With HSE03, we obtain for F2PtSSe5 [P1, triclinic] a calculated VBM–CBM gap of 1.53 eV.

With DFT-PBEsol, we obtain for CoNi2Sn8 [P-1, triclinic] a compression modulus of 82 GPa.

Calculations on ZnMn2CrO6 [R3] with DFT-r2SCAN yield a mean atomic volume of 9.7 Å³/atom.

With PBEsol+DMFT, we obtain for CrPt12Zn3 [P4/mmm] (-0.5% biaxial strain in the (001) plane) a largest persistent d-electron local moment in the paramagnet of 3.418 μB and an instantaneous d-shell moment (maximum over sites) of 3.692 μB.

Calculations on Al3Rh2Ru [P-3m1, trigonal] (keeping the RuNi2Al3 lattice) with LDA (VWN) yield a N(E) within ~0.2 eV of E_F of 0.179 states/eV per atom.

With DFT-HSE06, we obtain for Al4Co5 [I4/mmm, tetragonal] (keeping the Fe4Co5 lattice) a N(E) within ~0.2 eV of E_F of 0.155 states/eV per atom and a largest atomic spin magnetic moment of 1.903 μB.

Experimentally, Pr2O2Te (I4/mmm) has a band gap of 2.6 eV (powder, diffuse reflectance). Calculations on praseodymium oxytelluride [P-3m1, trigonal] with r2SCAN+SOC yield a calculated VBM–CBM gap of 0.00 eV.

Calculations on Ba2Se2Te [I4/mmm, tetragonal] with DFT (LDA) yield a heat of formation of -1.74 eV atom⁻¹.

With DFT-PBEsol, we obtain for LaY3As4 [Cmmm] a heat of formation of -1.56 eV atom⁻¹.

Calculations on Hg4SSe5Zn2 [P3m1, trigonal] with DFT-PBEsol yield a calculated VBM–CBM gap of 0.00 eV.

With DFT-PBEsol, we obtain for Cd2Co [Fddd, orthorhombic] a mean atomic volume of 17.1 Å³/atom.

With HSEsol, we obtain for Sc2FeAl4Si2 [I4/mmm] (remark: without LO-TO splitting) a highest phonon wavenumber at q = 0 (without LO–TO splitting) of 414 cm-1.

Calculations on BiCo2O6 [P-31m, trigonal] with DFT-r2SCAN yield a heat of formation of -1.12 eV atom⁻¹.

As measured, unstrained ZnO (wurtzite, P63mc) has a hole mass of 0.59 m_e. Calculations on zinc oxide [P3m1, trigonal] (+1.2% (0001) biaxial strain) with r2SCAN+D3(BJ) yield a hole eff. mass (directional harmonic avg.) of 0.576 m_e.

Calculations on BaO6SrZr2 [R3m, rhombohedral] with rigid-ion Morse (force field) (remark: doubtful) yield a Voigt–Reuss–Hill shear modulus of 102.8 GPa, an E_Hill of 259.3 GPa, a Poisson's ratio (Voigt–Reuss–Hill average) of 0.261, a longitudinal sound velocity v_l (polycrystalline) of 7.449 km s⁻¹, a S-wave velocity of the polycrystalline material of 4.235 km s⁻¹ and a θ_D from elastic constants of 573.7 K.

Calculations on BiInS3Sb2Te3 [Pm, monoclinic] with rev-vdW-DF2 yield a calculated VBM–CBM gap of 0.21 eV.

With DFT-PBEsol, we obtain for Mn4NiTa5 [P4/mmm, tetragonal] (16 GPa) a mean atomic volume of 13.1 Å³/atom.

With vdW-DF, we obtain for CoHfIrSc [F-43m, cubic] (-2% (110) biaxial strain) a net magnetic moment μ of 0.18 μB/atom.

With DFT-PBEsol, we obtain for Co5NiPd4 [P3m1, trigonal] (+2% uniaxial deformation along [1-100]) a lattice parameter along the a axis of 2.649 Å, a c lattice constant of 20.67 Å, a density ρ of 10.44 g cm⁻³, an average nearest-neighbour interatomic distance of 2.499 Å, a shortest Ni–neighbor distance in the first coordination shell of 2.426 Å and a maximum first-shell bond length around nickel of 2.649 Å.

Calculations on CGeSi [I41md, tetragonal] with DFT-r2SCAN yield a calculated VBM–CBM gap of 0.00 eV.

As measured, Co2B (I4/mcm) has a saturation moment per atom of 0.507 μB (Al2Cu type, bulk magnetic measurements). With DFT-PBEsol, we obtain for Co2B [I4/mcm] a net magnetic moment μ of 0.59 μB/atom.

With Stillinger-Weber (force field), we obtain for STe5Zn6 [P3m1, trigonal] a Voigt–Reuss–Hill shear modulus of 25.35 GPa, an E_Hill of 67.37 GPa, an elastic stiffness coefficient c11 of 106.1 GPa, an elastic stiffness coefficient c12 of 53.68 GPa, an elastic stiffness coefficient c13 of 43.63 GPa and an elastic stiffness coefficient c33 of 98.35 GPa.

With DFT-PBEsol, we obtain for GaHf4N2Ni [P-6m2, hexagonal] (keeping the Hf4ZnGaN2 lattice) a N(E) within ~0.2 eV of E_F of 0.585 states/eV per atom.

Calculations on Nb4W2Mo3 [P-3m1] with SOGGA yield a N(E) within ~0.2 eV of E_F of 0.549 states/eV per atom.